zinc-blende HgSe [F-43m] by rVV10 => E_f -0.11 eV per atom [measured: formation enthalpy = -46 kJ/mol (298 K, thermochemical tables)]